triclinic magnesium pyrovanadate, -0.5% uniaxial strain along [010] | r2SCAN | average volume per atom 12.0 Å3/atom; vs experimental value: unstrained Mg2V2O7 (P-1): volume 12.13 Å³/atom (diffraction)
Ir10 Nb1 Zr1 [C2/m] | HISS | computed electronic band gap 0.00 eV
Hf1 N7 Nb5 W1 [I4mm] | r2SCAN | mass density 10.15 g/cm^3 | mean nearest-neighbor separation 2.194 Å | lattice parameter a 3.088 Å | unit-cell edge length c 31.75 Å | mean bond length between the W site and its 6 nearest neighbours 2.213 Å
ordered AlP0.625As0.375 [Amm2], Amm2 order with 38% unlike pairs | HSE06 | computed electronic band gap 2.06 eV
Ga6 N1 P5 [P3m1], -1% biaxial strain in the (0001) plane | GFN1-xTB (tight binding) | average volume per atom 20.7 Å3/atom
C3 Ta2 Zr1 [I4/mmm], -1.2% uniaxial strain along [100] | PBEsol | D(E) averaged from about 0.2 eV below to about 0.2 eV above E_F 0.298 states/eV per atom | E_strain 2.471 meV atom⁻¹ | tension-positive uniaxial stress -5.838 GPa
WO3 [P-421m], +1.5% biaxial strain in the (110) plane | MACE-MPA-0 (machine-learned potential) | average volume per atom 14.7 Å3/atom; vs experimental value: unstrained WO3 (P21/c): volume 13.24 Å³/atom (diffraction)
Rb6OSe2 [P-3m1] | r2SCAN (remark: doubtful) | directional harmonic mean hole mass ⟨1/m_h*⟩⁻¹ 2.313 m_e
C1 Cr2 Ge1 La1 Si1 [P4mm] | r2SCAN | E_f -0.42 eV atom⁻¹
Cu1 Ga2 Mg4 Zn1 [R-3m] | PBEsol | D(E) averaged from about 0.2 eV below to about 0.2 eV above E_F 0.333 states/eV per atom
Ti5Mg3 [Cmmm] | r2SCAN | mass density 3.509 g/cm^3 | mean nearest-neighbor separation 2.830 Å | lattice parameter a 8.027 Å | b 9.003 Å | unit-cell edge length c 4.090 Å | mean bond length between the Mg site and its 12 nearest neighbours 2.994 Å
K1 Li1 O4 Se1 [Imm2], Imm2 order | HSE06 (remark: doubtful: it includes the strain energy of another functional's geometry) | energy relative to the F-43m ordering 278.9 meV atom⁻¹